{"formula": "CaF2", "sg": "Fm-3m", "xc": "RPBE", "isotropic shear modulus [GPa]": 32.6, "isotropic Young's modulus [GPa]": 84.1, "isotropic Poisson's ratio": 0.289, "elastic constant C11 [GPa]": 139, "elastic constant C12 [GPa]": 29.9, "elastic constant C13 [GPa]": 29.9, "lab value": "shear modulus 42.74 GPa (fluorite, 298 K, Hill average of single-crystal constants, pulse ultrasonic), Young's modulus 99 GPa (Kodak Irtran 3), Poisson's ratio 0.28 (fluorite), C11 164.2 GPa (298 K, adiabatic), C12 44.01 GPa (single crystal)"}
{"formula": "zinc-blende CdS", "sg": "F-43m", "xc": "r2SCAN", "longitudinal speed of sound [km/s]": 4.21, "transverse speed of sound [km/s]": 1.92, "Debye temperature [K]": 216, "lab value": "CdS (P63mc): transverse speed of sound 1.76 km/s; CdS (hexagonal, P63mc): Debye temperature 215 K; CdS (wurtzite, P63mc): longitudinal speed of sound 4.24 km/s"}
{"formula": "trogtalite (CoSe₂)", "xc": "r2SCAN+D4", "lattice constant a [Å]": 5.855, "lab value": "a = 5.866 Å (pyrite)"}
{"formula": "sinoite (Si₂ON₂)", "xc": "BLYP", "bulk modulus [GPa]": 142}
{"formula": "SmBiW2O9", "sg": "Pnma", "xc": "PBE+D3", "lattice constant a [Å]": 32.624, "lattice constant b [Å]": 5.694, "lattice constant c [Å]": 3.998, "lab value": "a = 32.38, b = 5.664, c = 3.996 Å (293 K, diffraction, on the paper's own axes)"}
{"formula": "Mn₂Ti", "sg": "P6₃/mmc", "xc": "MACE-MPA-0 (a learned potential that was trained on PBE), at its own relaxed structure and not DFT's", "formation energy [eV/atom]": -0.29, "lab value": "formation enthalpy -87 kJ/mol (give or take 0.023, at 298 K, by drop calorimetry)"}
{"formula": "FeBiBa₂S₅", "sg": "Pnma", "xc": "r2SCAN+D4", "volume [Å³/atom]": 26.7, "lab value": "volume 26.52 Å³/atom (293 K, diffraction)"}
{"formula": "rutile MgF₂", "sg": "P4₂/mnm", "xc": "AM05", "volume [Å³/atom]": 11.2, "lab value": "volume 10.73 Å³/atom (diffraction)"}
{"formula": "KOH", "sg": "P2₁/c", "xc": "BLYP", "volume [Å³/atom]": 15.5, "lab value": "volume 14.04 Å³/atom (diffraction)"}
{"formula": "orthorhombic FeYO₃", "xc": "revPBE+D3", "highest phonon at Γ with LO-TO splitting [cm⁻¹]": 563}
{"formula": "paraelectric RbH₂PO₄", "sg": "I4̄2d", "xc": "PBE0", "theoretical band gap [eV]": 7.96}
{"formula": "hübnerite (WMnO₄)", "xc": "PET-OMATPES (a learned potential that was trained on r2SCAN), at its own relaxed structure and not DFT's", "formation energy [eV/atom]": -2.28, "lab value": "formation enthalpy -1305 kJ/mol (monoclinic, 298 K)"}
{"formula": "Al₂Fe₃Si₃O₁₂", "sg": "Ia3̄d", "xc": "vdW-DF3-opt2", "theoretical band gap [eV]": 0.00}
{"formula": "spinel Cr₂HgS₄", "xc": "r2SCAN0", "remark": "without LO-TO splitting", "highest zone-center phonon frequency [cm-1]": 400}
{"formula": "NbSe₃", "sg": "P2₁/m", "xc": "revPBE+D3", "elastic constant C33 [GPa]": 133, "elastic constant C44 [GPa]": 37.9, "elastic constant C66 [GPa]": 31.8}
{"formula": "Ag", "sg": "Fm-3m", "xc": "revTPSS", "lattice constant a [Å]": 4.051, "lab value": "a = 4.09 Å (fcc, 300 K, derived from recommended density)"}
{"formula": "NaB3O5", "sg": "P21/c", "xc": "MS2", "formation energy [eV/atom]": -2.43, "lab value": "formation enthalpy -2299.1 kJ/mol (monoclinic, 298 K)"}
{"formula": "akermanite MgCa₂Si₂O₇", "xc": "PBE", "formation energy [eV/atom]": -2.96, "lab value": "formation enthalpy -3865.6 kJ/mol (akermanite, 298 K, calorimetry)"}
{"formula": "KYTe₂O₆", "sg": "Pnma", "xc": "B3LYP", "volume [Å³/atom]": 19.1, "lab value": "volume 17.39 Å³/atom (298 K, diffraction)"}
{"formula": "L12 ScPt3", "sg": "Pm-3m", "xc": "r2SCAN+D3", "formation energy [eV/atom]": -1.14, "lab value": "formation enthalpy -380 kJ/mol"}
{"formula": "AlI₃", "sg": "P2₁/c", "xc": "r2SCAN", "volume [Å³/atom]": 45.2, "lab value": "volume 41.17 Å³/atom (diffraction)"}
{"formula": "Ag₅CsTe₃", "sg": "P4₂/mnm", "case": "on the r2SCAN+rVV10 structure", "xc": "HSE06", "theoretical least direct gap [eV]": 0.52}
{"formula": "AlB2-type VB₂", "xc": "RPBE", "bulk modulus [GPa]": 272, "lab value": "bulk modulus 262 GPa (high-pressure X-ray diffraction)"}
{"formula": "xenotime YPO₄", "sg": "I4₁/amd", "xc": "PET-MAD, harmonic, on a structure that the potential relaxed and DFT didn't", "remark": "without LO-TO splitting", "highest zone-center phonon frequency [cm-1]": 1019, "lab value": "highest zone-centre phonon 1056 cm⁻¹ (295 K, micro-Raman)"}